First-principles data

According to PBEsol+U, 15R-zinc sulphide (remark: doubtful: it includes the strain energy of another functional's geometry) has a ΔE relative to P63mc of 0.29 meV per atom. At the PBE+D4 level, CdCaCl4 (P2/m, monoclinic) (remark: without LO-TO splitting) shows a highest Γ-point phonon frequency of 264 1/cm. According to DFT (PBE), AgPtTi2 (P4/mmm, tetragonal) (remark: doubtful) has an average Fermi velocity of 3.037 10⁵ m/s. At the DFT (PBEsol) level, VCl (Fm-3m) (remark: not the ground state) shows a formation energy of 0.21 eV atom⁻¹. According to PBEsol+U, magnesium metatitanate (P4mm, tetragonal) (remark: doubtful) has an orientationally averaged effective hole mass (harmonic average) of 1.633 mₑ. According to DFT (PBE), BiAuTeSe (R3m, rhombohedral) has a mean density of states in a window of roughly ±0.2 eV centred on E_F of 0.311 states/eV per atom and an average Fermi velocity of 6.863 10⁵ m/s. According to DFT (LDA), tin(II) fluoride (P41212, tetragonal) (+0.8% uniaxial strain parallel to [100]) (remark: doubtful: it includes the strain energy of another functional's geometry) has an energy relative to the unstrained structure of 0.865 meV per atom. According to SevenNet-0 (machine-learned potential), rhombohedral molybdenum diboride has a formation energy of -0.52 eV atom⁻¹. In the lab, MoB2 (hexagonal, P6/mmm) shows a formation enthalpy of -96.2 kJ/mol (298 K). According to DFT (PBE), Zr3Ge3N8 (R3) has an orientationally averaged effective hole mass (harmonic average) of 1.362 mₑ. At the MACE-MPA-0 (machine-learned potential) level, MoNi2Al (Fm-3m) shows a lowest optical phonon frequency at Γ (imaginary shown as negative) of 116.5 1/cm. According to DFT (PBE), Al2LuYO6 (I-42m, tetragonal) has an atomic volume of 10.2 Å3/atom. At the PBE+D3(BJ) level, trigonal selenium ((11-20) in-plane biaxial strain of -1%) shows an energy relative to the unstrained structure of 1.238 meV per atom and a ⟨σ_∥⟩ (tension positive) of -0.781 GPa. At the DFT (PBEsol) level, cubic gallium(III) nitride ((001) in-plane biaxial strain of -1.2%) shows an energy relative to the unstrained structure of 2.784 meV per atom and a ⟨σ_∥⟩ (tension positive) of -3.232 GPa. According to DFT (PBEsol), AgNi2In (F-43m) has a mean density of states in a window of roughly ±0.2 eV centred on E_F of 0.615 states/eV per atom and an average Fermi velocity of 5.587 10⁵ m/s. At the HSE06@PBE level, a two-dimensional structure of MgSnO2 (under an in-plane biaxial strain of -2%) shows a theoretical E_g of 2.92 eV. According to PET-OMAD-S (machine-learned potential), YSc2InN4 (R3m) has a single-crystal elastic constant C44 of 97.64 GPa, an isotropic Poisson ratio (VRH) of 0.246, a polycrystalline longitudinal sound velocity of 7.508 km s⁻¹, a v_t (polycrystal) of 4.357 km s⁻¹ and a Θ_D (elastic) of 624.3 K. According to DFT (PBEsol), ordered CuIn0.5Al0.5O2 (P-3m1, trigonal) ((10-10) in-plane biaxial strain of -2%) has a theoretical min. direct gap of 1.457 eV. According to DFT (PBEsol), GaTlSTe (Fmmm, orthorhombic) (pressurized to 1 GPa) has a theoretical E_g of 0.00 eV. According to MACE-MPA-0 (machine-learned potential), NiLa2SiO6 (P4/mmm, tetragonal) (pressurized to 3 GPa) (remark: not the ground state) has an atomic volume of 11.2 Å3/atom. At the PET-OMat-S+D3(BJ) (machine-learned potential) level, AlScYN3 (Imm2, orthorhombic) shows an atomic volume of 11.5 Å3/atom. At the DFT (PBE) level, HfMgSi2O7 (C2, monoclinic) ((010) in-plane biaxial strain of -1.2%) (remark: doubtful) shows an orientationally averaged effective hole mass (harmonic average) of 2.664 mₑ. At the CHGNet 0.3.0 (machine-learned potential) level, Al8CuRh2Co (Cmmm, orthorhombic) shows an atomic volume of 16.1 Å3/atom. According to r2SCAN+D3(BJ)-ATM, In4NPAs2 (P1, triclinic) (ordered P1 structure with 58% unlike-atom pairs) (remark: doubtful: it includes the strain energy of another functional's geometry) has a formation energy of -0.19 eV atom⁻¹. At the WC level, silicon disulfide (P42/mnm, tetragonal) shows an atomic volume of 17.3 Å3/atom. Measurements on SiS2 (I-42d) find a volume of 21.34 Å³/atom (diffraction).